Simulation summary

| Crystal | Symmetry | Case | Functional | Remark | Result | observed |
|---|---|---|---|---|---|---|
| Nb3Mo3SnGe | R3 | - | WC | - | cell volume per atom 16.6 A^3/atom | - |
| V2Sn3Se10 | P-3m1 | - | M06-SX | - | magnetization M 0.13 μ_B/atom | - |
| La4Ti3O12 | R-3 | - | DFT-r2SCAN | doubtful | electron effective mass m* 1.79 mₑ | - |
| BaCa2Zn2MgCd | R3m | - | DFT-PBEsol | without LO-TO splitting | highest-frequency Γ mode without LO–TO splitting 231 cm⁻¹ | - |
| TiPt2S6 | R-3 | - | rev-vdW-DF2 | - | electron effective mass m* 1.46 mₑ | - |
| Sc4FePd2Zn | R-3m | - | PET-OMat-S (machine-learned potential) | - | formation energy -0.55 eV atom⁻¹ | - |
| BaCaBiBr | R-3m | - | DFT-r2SCAN | - | cell volume per atom 39.8 A^3/atom | - |
| Hf2RhHg3 | P4mm | - | optB86b-vdW | - | formation energy -0.24 eV atom⁻¹ | - |
| GaAl4N2P3 | I-4m2 | - | PET-OMAD-S (machine-learned potential) | - | elastic modulus C44 73.05 GPa; Hill-averaged Poisson ratio 0.294; Vickers hardness H_V from an empirical formula 8.092 GPa; aggregate compressional wave velocity V_P 7.628 km/s; speed of sound (shear waves, polycrystal) 4.120 km/s; Debye temperature derived from elastic moduli 546.7 K | - |
| PbSb2O6 | P-31m | - | DFT (LDA) | - | cell volume per atom 14.6 A^3/atom | volume = 14.54 Å³/atom (diffraction) |
| La6In2N | Fm-3m | - | AM05 | doubtful: it includes the strain energy of another functional's geometry | formation energy -0.58 eV atom⁻¹ | - |
| TiAu | Pm-3m | on the lattice of WAu | SevenNet-l3i5 (machine-learned potential) | without LO-TO splitting | highest-frequency Γ mode without LO–TO splitting 141 cm⁻¹ | - |